Calculations on tetragonal Fe2Ni (space group I4/mmm) with GGA-PBEsol yield a DOS near E_F (about ±0.2 eV) of 0.818 states/eV per atom, a mean Fermi speed of 3.590 10⁵ m/s, a spin polarisation in the vicinity of the Fermi level of -32.14 % and a maximum site-projected spin moment of 2.528 Bohr magnetons.
Calculations on monoclinic ordered In0.4Ga0.6As (100) (space group C2) (9.2 Å thick layer) with GGA-PBEsol yield a calculated min. direct gap of 0.809 eV. Experiment gives In0.4Ga0.6As (alloy, F-43m) a band gap of 0.9 eV (polycrystal, direct, n-type, extrapolated to 0 K, optical absorption).
Calculations on a sheet of GeSb2S2Te2 (space group R3m) (1 layer) with rVV10 yield a cleaving energy of 0.39 J m⁻².
With GGA-PBEsol, we obtain for cubic CsRbKScH6 (space group F-43m) (remark: doubtful: it includes the strain energy of another functional's geometry) a ΔH_mix relative to Rb2KScH6 (Fm-3m) and Cs2KScH6 (Fm-3m) of 0.608 meV per atom.
Calculations on a neutral vacancy on the aluminum sublattice (VAl) in tetragonal ordered In0.5Al0.5Sb (space group P-4m2) (pure-element reservoirs, 32-atom supercell) with GGA-PBE yield an E_f of 2.42 eV.
Calculations on a (110)-oriented film of Al2Cu (≈12 Å thick, Al → Sn substitution at the outermost Al sites) with revPBE yield a WF of 4.16 eV.
Calculations on tetragonal ordered La3In4I0.5Cl0.5 (space group I4/m) with GGA-PBE yield a calculated band gap of 0.00 eV.
Calculations on a neutral vacancy on the germanium sublattice (VGe) (site 1 of 3) in trigonal ordered Ge0.25Si0.75 (space group P3m1) (48-atom simulation cell) with r²SCAN+rVV10 yield a total magnetic moment per cell of 0.000 Bohr magnetons and a maximum site-projected spin moment of 0.000 Bohr magnetons.
Calculations on a (001)-oriented film of Ag (≈10 Å thick, Ag → Ni substitution at the outermost Ag sites) with DFT-LDA yield a DOS near E_F (about ±0.2 eV) of 1.699 states/eV per atom, a spin polarisation in the vicinity of the Fermi level of -76.66 % and a maximum site-projected spin moment of 0.555 Bohr magnetons.
Calculations on a nanosheet of monoclinic ordered GeS0.5Se0.5 (space group P2_1/m) (3 layers thick) with rev-vdW-DF2 yield a cleaving energy of 0.51 J m⁻².
Calculations on cubic MgLaAuAl (110) (space group F-43m) (10.2 Å thick layer) with GGA-PBE yield a surface energy σ of 0.80 J m⁻².
With r²SCAN, we obtain for a germanium atom occupying a phosphorus lattice site (GeP) in tetragonal LiZnPS4 (space group I-4) (substitution level 1/5) a lattice parameter a of 5.741 Å, a unit-cell parameter c of 9.136 Å, a mean dopant-site bond length (CN = 4) of 2.204 Å and a relative change in volume per atom of 1.174 %.
With GGA-PBEsol, we obtain for a neutral vacancy on the aluminum sublattice (VAl) in tetragonal Ga2AlP3 (space group I-4m2) (30-atom simulation cell) (remark: doubtful: the moment doesn't fit the electron count, so bands are partly filled on this k-mesh) a total magnetic moment per cell of 1.293 Bohr magnetons and a maximum site-projected spin moment of 0.098 Bohr magnetons.
Calculations on HfTi2NbN4 (space group C2/m) with GGA-PBEsol yield an E_f of -1.72 eV per atom.
With r²SCAN, we obtain for monoclinic NiNbO4 (010) (space group P2/c) (10.9 Å thick layer) a magnetic moment of 0.17 Bohr magnetons per atom.
With r²SCAN, we obtain for orthorhombic PdNiGe2 (010) (space group Pmc2_1) (17.8 Å thick layer) a DOS near E_F (about ±0.2 eV) of 0.374 states/eV per atom.
Calculations on α-Fe (001) (8.5 Å thick layer) with WC yield a DOS near E_F (about ±0.2 eV) of 1.261 states/eV per atom, a spin polarisation in the vicinity of the Fermi level of -34.28 % and a maximum site-projected spin moment of 2.950 Bohr magnetons.
Calculations on monoclinic ordered CdIn1.5Ga0.5S4 (space group C2) with DFT-LDA (remark: doubtful: it includes the strain energy of another functional's geometry) yield an E_f of -0.65 eV per atom.
With GGA-PBEsol, we obtain for orthorhombic Ga2AlN3 (space group Immm) a mean atomic volume of 9.0 Å3/atom.
Calculations on monoclinic InGa2Sb3 (010) (space group Cm) (20.2 Å thick layer) with GGA-PBEsol yield an E_vac − E_VBM of 4.39 eV.
With GGA-PBE, we obtain for the (111) surface of L12 AuCu3 (space group Pm-3m) (4.4 Å film) a WF of 4.95 eV.
Calculations on a silver atom occupying an aluminum lattice site (AgAl) in A15 Mo3Al (space group Pm-3n) (substitution level 1/8) with GGA-PBE yield a lattice parameter a of 4.981 Å, a mean dopant-site bond length (CN = 12) of 2.812 Å and a relative change in volume per atom of 0.625 %.
Calculations on NaBi (space group P4/mmm) with GGA-PBEsol yield a DOS near E_F (about ±0.2 eV) of 0.382 states/eV per atom and a mean Fermi speed of 10.10 10⁵ m/s.
With PET-OMat-S (machine-learned potential), we obtain for tetragonal MoNi (space group P4/nmm) a c11 of 264.8 GPa, a c12 of 225.3 GPa, a c13 of 153.2 GPa, a c33 of 368.5 GPa and a c44 of -530.4 GPa.
Calculations on tetragonal ordered Hf0.5Zr0.5C (110) (space group P4/mmm) (7.0 Å thick layer) with GGA-PBEsol yield a mean nearest-neighbour distance of 2.264 Å, a slab thickness between the outermost nuclei of 4.612 Å and a minimum interatomic distance of 2.214 Å.
With RPBE, we obtain for the (11-20) surface of ferroelectric LiNbO3 (space group R3c) (10.3 Å film) a calculated min. direct gap of 3.132 eV. When bulk LiNbO3 (R3c) is measured, the smallest direct gap is 4.3 eV (single crystal, 298 K, direct transition).
Calculations on monoclinic NbW2CN2 (100) (space group C2) (6.1 Å thick layer) with PET-OMAD-S (machine-learned potential) yield a surface energy σ of 3.14 J m⁻².
With vdW-DF-cx, we obtain for a neutral interstitial nitrogen atom (N_i) in Mo (pure-element reservoirs, 32-atom supercell) (remark: doubtful: it includes the strain energy of another functional's geometry) an E_f of 0.09 eV.
Calculations on orthorhombic PtCu4 (001) (space group Immm) (19.7 Å thick layer) with r²SCAN yield a WF of 4.38 eV.
Calculations on a chlorine atom occupying an oxygen lattice site (ClO) (next to 4 Y) in trigonal LaYO3 (space group P-3m1) (substitution level 1/18) with r²SCAN+D3(BJ)-ATM (remark: doubtful: it includes the strain energy of another functional's geometry) yield a substitution energy E_sub of 5.04 eV.
With HSE, we obtain for laffittite (AgHgAsS3) a calculated band gap of 2.09 eV. In experiments on it, the optical gap is 1.9 eV (at an unstated temperature).
With r²SCAN, we obtain for ε-FeSi (001) (space group P2_13) (8.8 Å thick layer) a surface energy σ of 2.04 J m⁻².